Computed values

TaZrSi (I4/mmm) by r2SCAN+rVV10 -> calculated energy gap 0.00 eV
K6OSI2 (Fm-3m, no. 225) by PBEsol+D3(BJ) -> atomic volume 32.1 Å³/atom
Cu2Pb3Se2Te3 (R3m, no. 160) by r2SCAN meta-GGA -> atomic volume 26.5 Å³/atom
Hf3Fe2Ni intermetallic (P4/mmm, no. 123), uniaxially strained by +2% along [100] by HSE06 hybrid DFT -> lowest zone-center optical phonon frequency (negative if imaginary) 57.00 1/cm
ZrTa2Rh9 intermetallic (P-3m1, no. 164), uniaxially strained by -2% along [11-20] by DFT (PBEsol) -> atomic volume 14.3 Å³/atom
HP-clinoenstatite MgSiO3, pressurized to 4 GPa by DFT (PBEsol) -> atomic volume 9.8 Å³/atom [experiment: MgSiO3 (Pbca) at ambient pressure: volume = 10.39 Å³/atom (diffraction)]
Cd2SSe (R3m, no. 160) by DFT (PBEsol) (remark: without LO-TO splitting) -> highest phonon wavenumber at q = 0 (without LO–TO splitting) 263 1/cm
IrCoCuAl (F-43m) by HISS -> calculated energy gap 0.00 eV